Benchmark for tetradymite-type Sb2Te2Se

Lattice constant c: calculated: r2SCAN+D3 30.47 Å; HSEsol 29.98 Å; PBEsol 29.54 Å; r²SCAN 31.35 Å; MS2 30.05 Å; vdW-DF-cx 29.53 Å; r2SCAN+D3(BJ) 30.39 Å; PBE0 31.75 Å; PBE 31.74 Å; vdW-DF3-opt2 29.74 Å; r2SCANh 31.44 Å; r2SCAN+D4 30.7 Å; rev-vdW-DF2 29.88 Å; LDA 29.07 Å | experiment: 29.896 Å (rhombohedral tetradymite, 300 K, hexagonal setting, powder XRD); 29.937 Å (302 K, diffraction)
Lattice constant a: calculated: r2SCAN+rVV10 4.201 Å; SCAN 4.212 Å; r2SCAN+D3 4.196 Å; PBEsol 4.181 Å; r2SCAN0 4.187 Å; LDA 4.156 Å; optB86b-vdW 4.225 Å; PBE0 4.192 Å; PBE 4.242 Å; LAK 4.312 Å; AM05 4.186 Å; HSE06+D3 4.169 Å; r²SCAN 4.22 Å; MS2 4.194 Å | experiment: 4.188 Å (tetradymite type); 4.178 Å (rhombohedral tetradymite, 300 K, hexagonal setting, powder XRD)
Bulk modulus: calculated: r2SCAN+D4 28 GPa; rVV10 34.62 GPa; r2SCAN+rVV10 31 GPa; LDA 41.52 GPa | experiment: 44 GPa (powder, high-pressure X-ray diffraction)